ordered AlP0.5Sb0.5 (space group Pmc2_1) by DFT-PBEsol => volume 24.4 A^3/atom
SrCo3O4 (space group Cmmm) by WC => theoretical energy gap 0.00 eV
Sc3Ir2Mg3 (space group P-62m) by DFT-HSE06 => ΔHf -0.59 eV/atom
Pd9AuSn2 (space group P4/mmm) by PET-OMat-S (machine-learned potential) => ΔHf -0.36 eV/atom
La2SmAg (space group I4/mmm) by DFT-PBEsol (remark: not the ground state) => ΔHf -0.10 eV/atom
CaTl2I4 (space group C2/m) by HSEsol => theoretical smallest direct gap 3.777 eV, directionally averaged hole effective mass (harmonic mean) 1.532 m0
B2 CoGa (space group Pm-3m), +1.2% uniaxial strain along [001] by GW (G₀W₀@PBE) => theoretical energy gap 0.00 eV
MgScCuZn (space group P-43m) by DFT-r2SCAN => ΔHf -0.22 eV/atom
PtZr (space group Pm-3m) by EAM (force field) => volume 19.7 A^3/atom [expt.: volume = 18.13 Å³/atom (diffraction)]
Sc6PtAl2 (space group P-62m) by MACE-MPA-0 (machine-learned potential) => C44 39.07 GPa, polycrystalline Poisson's ratio ν (Hill average) 0.300, longitudinal sound velocity vl (polycrystalline) 4.807 km/s, transverse sound velocity vt of the polycrystalline aggregate 2.570 km/s, Debye temperature (elastic) 308.1 K
Be2Sn2P3Sb (space group C2) by DFT-r2SCAN => mean bond length between the Sb site and its 2 nearest neighbours 2.438 Å
SnPb4Se4Te (space group R3m) by DFT-HSE06 => theoretical smallest direct gap 0.621 eV [expt.: SnPb4Se4Te (alloy, Fm-3m): band gap = 0.14 eV (300 K, handbook value)]
PdCo3SiGe3 (space group Cm) by DFT-HSE06 => electronic density of states near the Fermi level (within about 0.2 eV) 0.254 states/eV per atom
CoAuAgSn2 (space group P3m1), no spin by SOGGA => volume 18.3 A^3/atom
Ti3Pb (space group Cmcm) by BEEF-vdW (remark: doubtful: it includes the strain energy of another functional's geometry) => ΔHf -0.02 eV/atom
GaAlO3 (space group R3m) by MACE-MPA-0 (machine-learned potential) => polycrystalline shear modulus in the Voigt-Reuss-Hill approximation 97.38 GPa, Hill-averaged Young's modulus 251.8 GPa, C11 342.0 GPa, C12 193.6 GPa, C13 104.7 GPa, C33 341.0 GPa